Calculated properties

| compound | symmetry | theory | modulus of rigidity (G) [GPa] | Young's modulus of elasticity [GPa] | ν | density [g/cm^3] | modulus of hydrostatic compression [GPa] | A^U | expt. |
|---|---|---|---|---|---|---|---|---|---|
| CuMg4 | I4/m | r2SCAN | 23.5 | 60.5 | 0.29 | 2.75 | 47.0 | 4.5 | - |
| bismuth disulfide | P21 | r2SCAN+rVV10 | 21.9 | 55.4 | 0.26 | 6.31 | 38.6 | 1.0 | BiS2 (monoclinic high-pressure phase, C2/m): bulk modulus 35.5 GPa (powder XRD in diamond anvil cell) |
| Tm2CuS2O14Te2 | P-1 | r2SCAN | 38.6 | 96.0 | 0.24 | 5.75 | 61.3 | 0.64 | - |
| Zn13Ba | Fm-3c | r2SCAN | 58.6 | 142 | 0.21 | 7.24 | 82.1 | 0.07 | - |